{"compound": "orthorhombic RuB2", "space_group": "Pmmn", "measured": "bulk modulus 281 GPa (X-ray diffraction under pressure)", "method": "r2SCAN meta-GGA", "bulk modulus B0 [GPa]": 296}
{"compound": "orthorhombic SrKBrI2", "space_group": "Cmcm", "method": "DFT (PBEsol)", "bulk modulus B0 [GPa]": 16}
{"compound": "tetragonal AgCuPt3W", "space_group": "I4/mmm", "method": "PET-OMAD-S (machine-learned potential)", "bulk modulus B0 [GPa]": 208}
{"compound": "tetragonal AlNiHf4", "space_group": "P4/mcc", "method": "PET-OMat-S (machine-learned potential)", "bulk modulus B0 [GPa]": 112}
{"compound": "monoclinic In3Rh2La3", "space_group": "C2/m", "method": "DFT (PBEsol)", "bulk modulus B0 [GPa]": 67}
{"compound": "Zr2Ti2Si3GeTe4", "space_group": "Fmm2", "method": "DFT (PBEsol)", "bulk modulus B0 [GPa]": 80}
{"compound": "orthorhombic Ag3PSe4", "space_group": "Pmn21", "method": "r2SCAN meta-GGA", "bulk modulus B0 [GPa]": 43}
{"compound": "CdZn3SeS2Te", "space_group": "Imm2", "method": "Stillinger-Weber (force field)", "bulk modulus B0 [GPa]": 76}
{"compound": "Mg2ScPd2", "space_group": "P-3m1", "method": "PET-OMAD-S (machine-learned potential)", "bulk modulus B0 [GPa]": 80}
{"compound": "hexagonal Zn3S2Te", "space_group": "P63mc", "method": "MACE-MPA-0 (machine-learned potential)", "bulk modulus B0 [GPa]": 53}
{"compound": "monoclinic CuBaSbSe3", "space_group": "P21/m", "method": "MACE-MPA-0 (machine-learned potential)", "bulk modulus B0 [GPa]": 32}
{"compound": "orthorhombic SnAuCa4N2", "space_group": "Amm2", "method": "DFT (PBEsol)", "bulk modulus B0 [GPa]": 56}
{"compound": "Pt3PdNi2Si6", "space_group": "Pmm2", "method": "r2SCAN meta-GGA", "bulk modulus B0 [GPa]": 182}
{"compound": "triclinic Ga4Ag4Se3S5", "space_group": "P1", "method": "DFT (PBEsol)", "bulk modulus B0 [GPa]": 66}
{"compound": "HfAuN", "space_group": "Pmmn", "method": "DFT (PBEsol)", "bulk modulus B0 [GPa]": 130}
{"compound": "tetragonal Ga4Pd3Y", "space_group": "P4/mmm", "method": "PET-MAD-S 1.6 (machine-learned potential)", "bulk modulus B0 [GPa]": 105}